Calculated properties

crystal	symmetry	system	method	remark	result	experiment
LiCaAs	-	(001) film, about 8 Å thick, with Ba for the outermost Ca	HSE06	-	E$_{vac}$ − E$_{CBM}$ 1.13 eV	-
orthorhombic V$_{2}$RhPt intermetallic	Cmmm, No. 65	neutral vanadium antisite on the Rh site, 32-atom cell	LDA	-	DOS near E$_{F}$ (about ±0.4 eV) 0.996 states/eV per atom	-
monoclinic Hf$_{5}$CN$_{4}$(1 0 0) surface	C2/m, No. 12	18.5 Å film	BEEF-vdW	-	DOS near E$_{F}$ (about ±0.2 eV) 0.287 states/eV per atom	-
tetragonal Ti$_{2}$Ir intermetallic	I4/mmm, No. 139	neutral Ir vacancy (VIr), 27-atom cell	MS-PBEl	-	DOS near E$_{F}$ (about ±0.4 eV) 0.686 states/eV per atom	-
cubic RuCuZn$_{2}$ intermetallic	Fm$\bar{3}$m, No. 225	(1 1 0) slab, 4.2 Å film	HSE06	doubtful: it includes the strain energy of another functional's geometry	surface energy γ 1.36 J m-2	-
trigonal CoC$_{6}$N$_{6}$H$_{3}$	P$\bar{3}$1m, No. 162	neutral interstitial Li atom (Li$_\text{i}$), 32-atom cell, from the pure elements	PBEsol	-	formation energy -0.44 eV	-
orthorhombic MgPd$_{3}$O$_{6}$ (magnesium palladium oxide)	Cmmm, No. 65	substitutional Au on the Pd site (AuPd) (6-fold site), 1 in 12	HSE06	-	theoretical gap between the highest occupied and lowest unoccupied levels 0.952 eV; M$_{tot}$ per cell 1 Bohr magnetons; highest spin moment of any atom 0.360 Bohr magnetons	-
tetragonal Ca$_{2}$Pd$_{3}$ intermetallic	P4/mbm, No. 127	(1 0 0) slab, 7.0 Å film	r2SCAN	-	WF 3.02 eV	-
tetragonal Zr$_{3}$Pd$_{4}$Sb$_{4}$ (zirconium palladium antimonide)	I$\bar{4}$2m, No. 121	neutral Zr vacancy (VZr) (site 1 of 2), 33-atom cell, from the pure elements	vdW-DF3-opt2	doubtful: it includes the strain energy of another functional's geometry	formation energy 3.91 eV	-
cubic LiNbIrAl intermetallic	F$\bar{4}$3m, No. 216	neutral Li antisite on the Ir site (LiIr), 32-atom cell	r2SCAN	-	average outward displacement of the defect's nearest neighbors -0.027 angstrom; greatest distance moved by any host atom 0.042 angstrom	-
monoclinic InAl$_{2}$B$_{2}$As$_{5}$(0 1 0) surface	Cm, No. 8	7.5 Å film	BEEF-vdW	-	E$_{vac}$ − E$_{VBM}$ 5.43 eV	-
tetragonal YMn4Al8	I4/mmm, No. 139	neutral antisite Y on the Al sublattice (12-fold site), simulation box of 26 atoms	PBEsol	-	DOS near E$_{F}$ (about ±0.4 eV) 0.725 states/eV per atom	-
hexagonal YPtAs (yttrium platinum arsenide)	P6$_{3}$/mmc, No. 194	substitutional La on the Y site (LaY) (site 1 of 2), 1 in 12	HSE06	-	DOS near E$_{F}$ (about ±0.4 eV) 0.195 states/eV per atom	-
monoclinic MgRh$_{3}$B (magnesium rhodium boride)	C2, No. 5	-	r2SCAN	-	a-axis length 5.595 angstrom; length of lattice vector b 8.185 angstrom; lattice parameter c 2.885 angstrom	-
Sr6Rh2Ag	P-31m	(11-20) surface, 14.7 Å film	PBEsol	-	WF 2.43 eV	-
rhombohedral Nb$_{2}$Fe$_{3}$Co intermetallic	R$\bar{3}$m, No. 166	substitutional Pt on the Co site (PtCo), 1 in 4	MS-B86bl	doubtful: it includes the strain energy of another functional's geometry	energy of substitution -0.72 eV	-
monoclinic Ti$_{3}$VC$_{2}$N$_{2}$	Cm, No. 8	-	PBEsol	-	DOS near E$_{F}$ (about ±0.4 eV) 0.403 states/eV per atom	-
tetragonal Ti$_{2}$Ge (titanium germanide)	P4/nmm, No. 129	(0 0 1) slab, 14.2 Å film	HSE06	doubtful: it includes the strain energy of another functional's geometry	surface energy γ 1.56 J m-2	-
TiMoC	I41md	-	r2SCAN+SOC	-	average volume per atom 12.9 Å^3/atom	-
Mo4Fe3	Cmmm	neutral Mo vacancy (15-fold site), 42-atom cell	PBEsol	doubtful	average outward displacement of the defect's nearest neighbors -0.016 angstrom; greatest distance moved by any host atom 0.082 angstrom	-
cubic SrTiO$_{3}$	-	substitutional Pt on the Ti site (PtTi), 1 in 8	DSH	-	theoretical widest DOS gap near the Fermi level E$_{F}$ 4.247 eV; theoretical gap between the highest occupied and lowest unoccupied levels 4.247 eV	undoped SrTiO3 (perovskite, Pm-3m): band gap = 3.3 eV
USbAsO6	Cm	-	HSE06+D3(BJ)	-	theoretical direct band gap 2.860 eV	-
hexagonal Ga$_{3}$Bi intermetallic	P6$_{3}$/mmc, No. 194	(0001) slab, 4.6 Å film	LDA	doubtful: it includes the strain energy of another functional's geometry	surface energy γ 0.53 J m-2	-
EuCoO$_{3}$ perovskite(0 0 1) surface	-	10.5 Å film	HSE06	-	magnetic moment 1.40 μ_B/atom	-
rhombohedral CsNbCl$_{6}$ (cesium niobium chloride)	R$\bar{3}$m, No. 166	substitutional W on the Nb site (WNb), 1 in 4	r2SCAN0	-	M$_{tot}$ per cell 1 Bohr magnetons; highest spin moment of any atom 0.792 Bohr magnetons	-
monoclinic WP$_{2}$	-	substitutional Sb on the W site (SbW), 1 in 12	r2SCAN-L	doubtful: it includes the strain energy of another functional's geometry	energy of substitution 4.03 eV	-
SrLu2O4	Cmcm	In substituting for Sr, 1 in 4	HSE06	-	a-axis length 3.310 angstrom; length of lattice vector b 10.92 angstrom; lattice parameter c 11.02 angstrom; average nearest-neighbor distance at the 6-coordinate dopant site 2.629 angstrom; change in cell volume per atom 0.278 %	-
monoclinic Ti$_{5}$Nb$_{2}$ intermetallic	C2/c, No. 15	(0 0 1) slab, 5.4 Å film	PBEsol	doubtful: the cells may differ in a second way, such as a distortion that only some of them made, so their differences needn't come from the stated change	DOS near E$_{F}$ (about ±0.2 eV) 1.437 states/eV per atom	-
NiAs-type AuSn	-	substitutional As on the Au site (AsAu), 1 in 16	GAM	-	DOS near E$_{F}$ (about ±0.4 eV) 0.385 states/eV per atom	-
tetragonal RhSn$_{4}$ intermetallic	I4$_{1}$/acd, No. 142	(1 1 0) slab, 8.9 Å film	PET-OMAD-S (machine-learned potential)	-	surface energy γ 0.78 J m-2	-
rhombohedral Ge$_{2}$SeTe	R3m, No. 160	-	SCAN	-	theoretical widest DOS gap near the Fermi level E$_{F}$ 0.562 eV; theoretical gap between the highest occupied and lowest unoccupied levels 0.562 eV	-
tetragonal KLi$_{2}$F$_{3}$ (potassium lithium fluoride)	I4/mmm, No. 139	(1 0 0) slab, 5.6 Å film	vdW-DF2	doubtful: it includes the strain energy of another functional's geometry	surface energy γ 0.49 J m-2	-